DFT results

tetragonal PtS, uniaxial strain ∥ [100]: -1% | PET-OMat-S (machine-learned potential) | cell volume per atom: 19 Å3/atom; vs experiment: unstrained PtS (P42/mmc): volume = 18.36 Å³/atom (diffraction)
Ag2PbSeTe2 (space group Cmc21) | mBEEF | cell volume per atom: 33 Å3/atom
ScN (scandium nitride) (space group R3m) | r2SCAN | cell volume per atom: 14 Å3/atom; vs experiment: ScN (Fm-3m): volume = 10.94 Å³/atom (diffraction)
GdSnO (gadolinium tin oxide) (space group C2/m) | SevenNet-l3i5 (machine-learned potential) | cell volume per atom: 22 Å3/atom
MgBi4O8 (magnesium bismuth oxide) (space group P-1), (001) plane strained biaxially by +2% | r2SCAN | cell volume per atom: 16 Å3/atom
In2N4SiZn (space group Pm) | r2SCAN | cell volume per atom: 13 Å3/atom
V-Pt compound VPt (space group P4/mmm) | HSE06 | cell volume per atom: 14 Å3/atom; vs experiment: volume = 14.08 Å³/atom (diffraction)
Ba2MgF6 (barium magnesium fluoride) (space group I4/mmm) | r2SCAN | cell volume per atom: 15 Å3/atom
chalcopyrite AgGaS2 | r2SCAN+D4 | cell volume per atom: 21 Å3/atom; vs experiment: volume = 21.30 Å³/atom (diffraction)
LiAgP2 (lithium silver phosphide) (space group C2/m) | HSE06 | cell volume per atom: 19 Å3/atom
C2N3Nb2W3 (space group P-6m2) | LDA | cell volume per atom: 10 Å3/atom
InBiSe2 (space group R3m) | PET-OMAD-S (machine-learned potential) | cell volume per atom: 28 Å3/atom
Rb3AuC4N4 (space group R3c) | r2SCAN | cell volume per atom: 22 Å3/atom
As3Ga2In2Sb (space group P3m1), uniaxial strain ∥ [1-100]: +1.6% | PET-OMAD-S (machine-learned potential) | cell volume per atom: 27 Å3/atom
Nb-Pt compound NbPt3 (space group P63/mmc) | r2SCAN | cell volume per atom: 16 Å3/atom; vs experiment: NbPt3 (P21/m): volume = 15.35 Å³/atom (diffraction)
BaPdSb2 (barium palladium antimonide) (space group Cmcm) | optPBE-vdW | cell volume per atom: 29 Å3/atom